DFT results

SG4 gives AlPdTi (#194) a theoretical band-gap energy of 0.0 eV.
DFT (LDA) predicts that InHBr2 (I4/mcm) (remark: doubtful: it relaxed to a cell whose proportions differ from the given one's by over 8%) has a theoretical band-gap energy of 0.3 eV.
DFT (r2SCAN) gives BiCaSe2Br (#12) (at the lattice parameters of CaBiS2Br) a theoretical band-gap energy of 2.1 eV.
DFT (r2SCAN) gives AlInCu2O4 (#10) (+1% (100) biaxial strain, out-of-plane dimension fixed) a theoretical band-gap energy of 1.3 eV.
hybrid DFT (HSE06) predicts that ilmenite-type MgGeO3 (ordered, space group R-3, 25% unlike pairs) has a theoretical band-gap energy of 6.0 eV. In the lab, MgGeO3 (Pbca) shows an optical gap of 5.68 eV (polycrystal, 295 K, diffuse reflectance).
HISS predicts that Ni2Pt5 (#139) (+1% strain applied along the [110] axis) has a theoretical band-gap energy of 0.0 eV.
WC gives AlIr6Mg5 (#71) a theoretical band-gap energy of 0.0 eV.
DFT-PBEsol gives Fe3RuTi4 (#139) (-2.25% (001) biaxial strain, out-of-plane dimension fixed) a theoretical band-gap energy of 0.0 eV.
LDA (VWN) predicts that Na2CsAs (#59) (remark: doubtful: the gap is so narrow that the bands may be crossed or inverted) has a theoretical band-gap energy of 0.0 eV.
DD-r2SCANH predicts that C6H10N2O4 (#72) has a theoretical band-gap energy of 3.7 eV.
hybrid DFT (HSE06) gives Au3Hf5 (#123) a theoretical band-gap energy of 0.0 eV.
hybrid DFT (HSE06) gives AuGaO2 (P63/mmc) (remark: doubtful: differences from other cells or methods may come from unequal k-meshes, smearings or other settings) a theoretical band-gap energy of 1.1 eV.